Simulation summary

Mg3ZnSeTe3 in Cm, No. 8, under biaxial strain of -0.75% in the (100) plane by hybrid DFT (HSE06) -> cell volume per atom 30.4 Å^3/atom
YTiIr2 in P4/mmm, No. 123 by DFT (PBEsol) -> cell volume per atom 16.8 Å^3/atom
hexagonal Na3P in P63/mmc by PET-OMAD-S (machine-learned potential) -> cell volume per atom 23.2 Å^3/atom [experimental value: volume = 23.32 Å³/atom (165 K, diffraction)]
Nb3MoS8 in R3m, +3% biaxial strain in the (0001) plane by HSE06+D3(BJ) -> cell volume per atom 18.4 Å^3/atom
KF in Fm-3m, -0.8% biaxial strain in the (111) plane by PBEsol+D3(BJ) -> cell volume per atom 17.7 Å^3/atom [experimental value: unstrained KF (Fm-3m): volume = 19.11 Å³/atom (diffraction)]
Ge2S3Se in Pm, No. 6, under biaxial strain of -2% in the (100) plane by DFT-LDA -> cell volume per atom 19.0 Å^3/atom
Ni2SnO4 in Fd-3m, No. 227 by SevenNet-l3i5 (machine-learned potential) (remark: not the ground state) -> cell volume per atom 11.3 Å^3/atom
lanthanum orthotantalate (LaTaO4) in Cmc21, No. 36 by SG4 -> cell volume per atom 13.5 Å^3/atom [experimental value: volume = 13.70 Å³/atom (diffraction)]
Rb2PdClF2Br in Amm2, No. 38 by DFT (PBEsol) -> cell volume per atom 24.9 Å^3/atom
L10 VPt, uniaxial strain ∥ [001]: +2% by DFT (r2SCAN) -> cell volume per atom 14.2 Å^3/atom [experimental value: unstrained VPt (P4/mmm): volume = 14.08 Å³/atom (diffraction)]
GaAlN2 in Pmmn, No. 59, P = 2 GPa by DFT (PBEsol) -> cell volume per atom 8.8 Å^3/atom
HfRh in P21/m by DFT (r2SCAN) -> cell volume per atom 17.5 Å^3/atom [experimental value: HfRh (Pm-3m): volume = 16.80 Å³/atom (diffraction)]
HfZr3V4Ge4 in I4mm, No. 107 by DFT (r2SCAN) -> cell volume per atom 16.7 Å^3/atom
Cs2KCuF6 in Fm-3m, No. 225, under biaxial strain of -2.4% in the (111) plane by DFT (r2SCAN) -> cell volume per atom 17.5 Å^3/atom
SrSn2Te3 in P-3m1, No. 164 by DFT (r2SCAN) -> cell volume per atom 34.5 Å^3/atom
GaBiS4 in Cmmm by SevenNet-l3i5 (machine-learned potential) -> cell volume per atom 23.3 Å^3/atom
Mg2ZnHgS4 in P-42m by PET-OMat-S (machine-learned potential) -> cell volume per atom 23.2 Å^3/atom
CaS3 in Aea2 by hybrid DFT (HSE06) -> cell volume per atom 22.6 Å^3/atom
TiAl2 in Cmmm, No. 65, under biaxial strain of -2% in the (100) plane by DFT (PBEsol) -> cell volume per atom 15.1 Å^3/atom [experimental value: unstrained TiAl2 (Cmmm): volume = 16.09 Å³/atom (diffraction)]
Y3Zn2CdIn6 in C2/m, No. 12 by PET-OMAD-S (machine-learned potential) -> cell volume per atom 22.3 Å^3/atom
Co3N in P-6m2 by PET-OMat-S (machine-learned potential) -> cell volume per atom 9.6 Å^3/atom
RbKAuP in Ama2, No. 40 by DFT (r2SCAN) -> cell volume per atom 29.7 Å^3/atom
Ba2SrIn2As2P2 in Cm, No. 8 by PBE0 -> cell volume per atom 29.2 Å^3/atom
Sc2HfS4 in Cmmm, No. 65 by SG4 -> cell volume per atom 18.8 Å^3/atom
Mg2Si2PSbAs2 in C2, -3% biaxial strain in the (001) plane by DFT-LDA -> cell volume per atom 23.1 Å^3/atom
Bi2S2Te in C2/m, No. 12, uniaxial strain ∥ [100]: +1.5% by PET-OMat-S+D3(BJ) (machine-learned potential) -> cell volume per atom 28.1 Å^3/atom
MgCd2HgS4 in I-42m, No. 121 by DFT (r2SCAN) -> cell volume per atom 24.8 Å^3/atom
lanthanum(II) bromide (LaBr2) in R3m, No. 160, under biaxial strain of +1.2% in the (0001) plane by HSE06+D3(BJ) -> cell volume per atom 32.2 Å^3/atom [experimental value: unstrained LaBr2 (P63/mmc): volume = 33.71 Å³/atom (diffraction)]
HfRuIrIn in F-43m, No. 216 by DFT-LDA -> cell volume per atom 16.1 Å^3/atom
SrHgIn2Ge in I4mm by hybrid DFT (HSE06) -> cell volume per atom 26.9 Å^3/atom
Y3AgZn2 in P-3m1 by DFT (PBEsol) -> cell volume per atom 22.3 Å^3/atom
fluorite-type CoSi2 in Fm-3m, -1% biaxial strain in the (001) plane by PET-OMAD-S (machine-learned potential) -> cell volume per atom 12.4 Å^3/atom [experimental value: unstrained CoSi2 (Fm-3m): volume = 12.87 Å³/atom (diffraction)]